Compound, Symmetry, Method, Remark, Result, measured
BiNiO3, "R3, no. 146", r²SCAN+U, -, largest atomic moment 1.67 μB; magnetisation 0.00 T; lead of parallel spins over the best other order -51 meV per magnetic atom, "BiNiO3 (P-1): ordered moment = 1.76 μB (for Ni, 5 K, neutron powder diffraction)"
V3O2Te4, "C2/m, no. 12", r²SCAN+rVV10, the magnetic order is undecided, largest atomic moment 2.21 μB; magnetisation 0.29 T; size of the spin polarisation at Fermi level 76 %; lead of parallel spins over the best other order 3 meV per magnetic atom, -
CuPd(HCO3)(NO3)3, "P21, no. 4", r²SCAN+U+rVV10, -, largest atomic moment 0.72 μB; magnetisation 0.00 T; lead of parallel spins over the best other order -1 meV per magnetic atom, -
CoCuBe2, "P4/mmm, no. 123", r2SCAN, -, largest atomic moment 1.12 μB; magnetisation 0.00 T; size of the spin polarisation at Fermi level 0.00 %; lead of parallel spins over the best other order -55 meV per magnetic atom, -